PBEsol gives Ga4AlP2As3 (R3m) a minimum optical phonon frequency ω<sub>min</sub> at the Γ point (imaginary modes negative) of 45.07 cm⁻¹.
PBEsol predicts that Ni<sub>3</sub>In<sub>2</sub>Ge (No. 191) has a K<sub>0</sub> of 130 GPa.
Measurements on unstrained BaFeO3 (cubic perovskite, Pm-3m) find a saturation moment per atom of 0.7 μB (powder, in a saturating field, magnetisation). r2SCAN+SOC gives cubic BaFeO<sub>3</sub> (+2.4% isotropic strain within the (111) plane) a total magnetic moment per atom of 0.8 Bohr magnetons per atom.
r2SCAN+rVV10 predicts that Ni3In2Sn (R32) has a volume of 17 Å^3/atom.
PET-OMAD-S (machine-learned potential) predicts that ordered YAgSe<sub>1.5</sub>S<sub>0.5</sub> (No. 8) has a K<sub>0</sub> of 47 GPa.
PBEsol gives Ba2PdAuP2 (P-6m2) (at 6 GPa) a volumetric strain of -7.032 %.
PBEsol predicts that ordered Cd<sub>0.5</sub>Zn<sub>0.5</sub>SiAs<sub>2</sub> (No. 82) (+2% biaxial strain in (100), no Poisson relaxation) (remark: without LO-TO splitting) has a top zone-centre optical mode of 369 cm⁻¹.
HSE06 predicts that CdAl4P4Se (R3m) has a volume of 22 Å^3/atom.
r²SCAN predicts that ZnAlPSe (R3m) (+0.8% biaxial strain in the (0001) plane) has a strain energy of 1.397 meV per atom and a mean biaxial stress (tension positive) of 1.349 GPa.
PET-MAD-S 1.6 (machine-learned potential) predicts that ordered Cd<sub>0.6</sub>Hg<sub>0.4</sub>S<sub>0.8</sub>Te<sub>0.2</sub> (No. 44) (at 4 GPa) has a volume of 26 Å^3/atom.
SOGGA predicts that ordered In<sub>0.5</sub>Ga<sub>0.5</sub>Sb<sub>0.25</sub>As<sub>0.75</sub> (No. 156) has a heat of formation of -0.1 eV/atom.
WC predicts that CdAg (No. 129) has a density of states within about 0.2 eV of the Fermi energy of 0.260 states/eV per atom and a mean carrier speed at the Fermi energy of 12.62 10⁵ m/s.
PBEsol gives Na<sub>2</sub>SrOsO<sub>6</sub> (No. 225) (remark: doubtful) an average electronic part of the relative permittivity of 4.593 and an orientationally averaged refractive index in the long-wavelength limit of 2.143.
PBEsol gives Ti<sub>6</sub>AlIn<sub>2</sub>N<sub>3</sub> (No. 12) an isotropic aggregate V<sub>P</sub> of 6.822 km s⁻¹, an aggregate shear-wave velocity V<sub>S</sub> of 3.938 km s⁻¹ and a Debye temperature from elastic wave velocities of 544.2 K.
LDA gives CaBi<sub>2</sub> (No. 63) a heat of formation of -0.6 eV/atom.
In experiments on unstrained ZnS (F-43m), the electron mobility is 110 cm²/(V s) (295 K). In experiments on unstrained ZnS (phase not stated), the hole mobility is 10 cm²/(V s) (single crystal, 300 K). PBEsol on HSE06 bands + spin-orbit coupling gives hexagonal ZnS (-1% isotropic strain within the (10-10) plane) an isotropic average of the electron mobility at room temperature of 443.6 cm²/Vs, an average electron mobility in the strained plane at room temperature of 444.2 cm²/Vs, a cross-plane electron mobility (normal to the strained plane, 300 K) of 442.6 cm²/Vs, a μ<sub>p</sub> at room temperature (isotropic average) of 50.80 cm²/Vs, a mean μ<sub>p</sub> within the strained plane at room temperature of 60.31 cm²/Vs and a hole mobility μ<sub>h</sub> normal to the plane of strain at room temperature of 31.77 cm²/Vs.
TM gives ordered Mg<sub>0.5</sub>Zn<sub>0.5</sub>Au (No. 123) (remark: doubtful) a mean carrier speed at the Fermi energy of 13.13 10⁵ m/s.
LDA gives La<sub>2</sub>CuAl<sub>7</sub> (No. 99) a volume of 19 Å^3/atom.
SG4 gives ordered Mg<sub>0.5</sub>Cd<sub>0.5</sub>Cu (No. 225) a density of states within about 0.2 eV of the Fermi energy of 0.275 states/eV per atom and a mean carrier speed at the Fermi energy of 12.26 10⁵ m/s.
SevenNet-0 (machine-learned potential) predicts that WPt5 (P-62m) (+1% uniaxial strain along [1-100]) has a strain energy of 0.804 meV per atom and a σ (uniaxial, tension positive) of 1.577 GPa.
HSE06 predicts that Ga<sub>2</sub>Al<sub>2</sub>BN<sub>5</sub> (No. 44) has a unit-cell parameter a of 2.994 Å, a unit-cell parameter b of 2.998 Å, a length of lattice vector c of 21.75 Å, a theoretical density of 4.665 g/cm^3 and a ⟨d<sub>NN</sub>⟩ of 1.827 Å.
AM05 gives CuAu-ordered GaAlN2 (P-4m2) a computed band gap of 2.8 eV.
WC predicts that TiPtNiZn (No. 22) has a computed band gap of 0.0 eV.
HSE06 gives AlNiP (No. 187) a computed band gap of 0.0 eV.